We ran DFT (PBE) on a two-dimensional structure of titanium tin sulfide (TiSnS4) (C2/m) (2 layers) (remark: doubtful) and found that its density of states N(E) averaged over approximately EF ± 0.2 eV is 0.148 states/eV per atom.
When neutral interstitial Ga in Ga2S2Te (I41md) (30-atom cell, from the pure elements) is calculated with r²SCAN+rVV10 (remark: doubtful: it includes the strain energy of another functional's geometry), the E_form is 2.1 eV.
We ran DFT (PBE) on Pb4S3Te (C2/m) and found that its lattice parameter a is 14.43 Å, its b is 4.345 Å, its lattice constant c is 7.520 Å, its theoretical density is 7.528 g/cm³, its average nearest-neighbor distance is 3.038 Å and its lattice angle β of the conventional cell is 99.89 deg.
When the (100) surface plane of intermetallic Ca2Au2Pb (P4/mbm) (7.9 Å film) is calculated with PBEsol+D3(BJ) (remark: doubtful: it includes the strain energy of another functional's geometry), the γ_surf is 1.4 J m-2.
When the (11-20) surface plane of WC-type molybdenum monocarbide (4.3 Å film) is calculated with DFT (PBEsol), the γ_surf is 3.8 J m-2.
When GaP (gallium phosphide) is calculated with PBE+D3(BJ), the calculated band gap is 1.7 eV. In the lab, it shows a band gap of 2.26 eV (zinc blende, indirect).
We ran r2SCAN meta-GGA on neutral interstitial In in indium gallium aluminum selenide (InGaAl2Se6) (R3) (30-atom cell, from the pure elements) (remark: doubtful) and found that its E_form is 1.9 eV.
When the (101) surface plane of strontium cobalt arsenide (SrCo2As2) (I4/mmm) (3.8 Å film) is calculated with r2SCAN meta-GGA (remark: doubtful), the E_vac − EF is 4.5 eV.
When the (010) surface plane of GeSi2C2Sn (Cm) (7.0 Å film) is calculated with DFT (PBE), the calculated direct band gap is 0.470 eV.
We ran DFT (PBE) on a neutral Y-on-Sc antisite (site 1 of 2) in YSc4N5 (Immm) (30-atom cell) and found that its mean outward NN displacement Δr around the defect is 0.068 Å and its maximum displacement of a host atom from its unrelaxed position is 0.073 Å.
When HfNF (Pmn21) is calculated with DFT (PBE), the harmonic average of the effective mass of holes over crystal directions is 0.885 mₑ, the Hill shear modulus is 56.78 GPa, the Young's modulus (Voigt–Reuss–Hill average) is 148.2 GPa, the ν_VRH is 0.305 and the aggregate compressional wave velocity VP is 4.924 km s⁻¹.
We ran DFT (PBE) on the (010) surface plane of Zn4S3Se (Cm) (3.9 Å film) and found that its average nearest-neighbor distance is 2.286 Å, its height difference between the highest and lowest nuclei in the film is 2.675 Å and its shortest interatomic distance d_min is 2.267 Å.
When pyrite-type magnesium ditelluride (Pa-3) is calculated with r2SCAN meta-GGA, the lattice parameter a is 7.078 Å, the theoretical density is 5.235 g/cm³, the average nearest-neighbor distance is 2.832 Å and the average distance from Mg to its 6 nearest neighbors is 2.964 Å. When MgTe2 (Pa-3) is measured, a = 7.025 Å (diffraction).
We ran DFT (PBE) on the (100) surface plane of matlockite-type lanthanum oxychloride (4.1 Å film) and found that its conduction band minimum below the vacuum level is 2.1 eV.
We ran PBEsol+D3 on the (001) surface of alpha-Sn (Fd-3m) (6.5 Å film, hydrogen-capped) and found that its calculated direct band gap is 1.176 eV. In experiments on bulk Sn (Fd-3m), the band gap is 0 eV (at an unstated temperature).
We ran PBE+D3 on the (10-10) surface of wurtzite AlP (P63mc) (16.6 Å film) and found that its ionisation energy is 5.7 eV.